DFT results

We ran r2SCAN+rVV10 on FeSi₅ (space group #140) (-3% biaxial strain in the (001) plane, other dimensions held) and found that its calculated band gap E_g is 0.00 eV.
When Co₂Fe₂PtNi₃ (space group #107) is calculated with WC, the calculated band gap E_g is 0.00 eV.
When CdSn₄Se₅ (space group #87) is calculated with HSE06, the calculated band gap E_g is 0.34 eV.
When ScOI (space group #12) is calculated with HSE06+D3, the calculated band gap E_g is 3.14 eV.
When brownmillerite Ba₂In₂O₅ (-1% biaxial strain in the (001) plane) is calculated with HSE06, the calculated band gap E_g is 2.25 eV. Measurements on Ba2In2O5 (Ima2) find an optical gap of 2.94 eV (at an unstated temperature, by diffuse reflectance spectroscopy, on a polycrystal).
When LaNiSnSi (space group #63) is calculated with PBEsol, the calculated band gap E_g is 0.00 eV.
When Ga₂Se₂Te (space group #109) is calculated with PBEsol+D3(BJ) (remark: doubtful: the result may owe much to the strain of another method's geometry), the calculated band gap E_g is 1.71 eV.
We ran HSE06+D3(BJ) on rhombohedral Sb (+4.5% shear strain between [11-20] and [0001]) and found that its calculated band gap E_g is 0.00 eV. In the lab, unstrained Sb (amorphous) shows a band gap of 0.1 eV.
When ordered ZnS₀.₂₅Se₀.₂₅Te₀.₅ (space group #115) is calculated with SCAN0, the calculated band gap E_g is 2.81 eV.
When Ni₄Co₂AuIn₃ (space group #6) (+1.5% biaxial strain in the (001) plane) is calculated with HSE06, the calculated band gap E_g is 0.00 eV.
We ran HSE06 on FePtNi14 (space group Amm2) (-2.25% biaxial strain in the (100) plane, other dimensions held) and found that its calculated band gap E_g is 0.00 eV.
When Lu₂Se₃ (space group #148) is calculated with HSE06, the calculated band gap E_g is 2.65 eV.
We ran PBEsol on BiSc3O6 (space group R-3) (on the lattice of YSc3O6) and found that its calculated band gap E_g is 2.92 eV.
When Nb₅CoRu₅Pt (space group #44) is calculated with r2SCAN+rVV10, the calculated band gap E_g is 0.00 eV.
We ran HSEsol on PdS₂Br₆ (space group #2) and found that its calculated band gap E_g is 2.22 eV.
When TiGa2 (space group Cmmm) (-1.2% uniaxial strain along [010]) is calculated with r2SCAN-L, the calculated band gap E_g is 0.00 eV.
We ran LDA on C₂₆H₈F₄N₄S₂ (space group #14) (at 1.5 GPa) and found that its calculated band gap E_g is 0.27 eV.
When PdTiNi₂Ge₂ (space group #187) is calculated with HSE06, the calculated band gap E_g is 0.00 eV.
When ZnSeO₄ (space group #88) (+1.5% uniaxial strain along [100]) is calculated with HSE06+D3(BJ), the calculated band gap E_g is 4.07 eV.
We ran SOGGA on CdZn₅S₆ (space group #146) and found that its calculated band gap E_g is 1.76 eV.
We ran PBEsol on half-Heusler TiPtGe (+2.4% biaxial strain in the (110) plane) and found that its calculated band gap E_g is 0.65 eV.
We ran HSE06 on Ti₄C₃ (space group #166) and found that its calculated band gap E_g is 0.00 eV.
When GaBN₂ (space group #187) (at 2 GPa) is calculated with HSE06+D3, the calculated band gap E_g is 2.45 eV.
When MnFe₂Si (space group #123) (spins parallel) is calculated with r2SCAN, the calculated band gap E_g is 0.00 eV.
When ordered Hf₀.₇₅Zr₀.₂₅O₂ (space group #38) (+3% biaxial strain in the (001) plane, other dimensions held) is calculated with HSE06, the calculated band gap E_g is 5.57 eV.
When cubic GeTe (space group #225) (at 4 GPa) is calculated with WC, the calculated band gap E_g is 0.00 eV. In experiments on GeTe (R3m) at ambient pressure, the optical gap is 0.5 eV.
When ordered In₀.₄Ga₀.₆As₀.₆Sb₀.₄ (space group #160) is calculated with optPBE-vdW, the calculated band gap E_g is 0.00 eV.
When ReWCr₁₀ (space group #2) (+3% biaxial strain in the (001) plane, other dimensions held) is calculated with HSE06, the calculated band gap E_g is 0.00 eV.
We ran Hartree-Fock on beta-O (space group #166) and found that its calculated band gap E_g is 16.32 eV.
When NbSnSe4 (space group C2/m) is calculated with rev-vdW-DF2, the calculated band gap E_g is 0.00 eV.
We ran non-SCC DFTB+LJ (tight binding) on C₂₂H₁₇N (space group #5) and found that its calculated band gap E_g is 3.59 eV.
We ran HSE06 on CsBe₂I₅ (space group #5) and found that its calculated band gap E_g is 5.10 eV.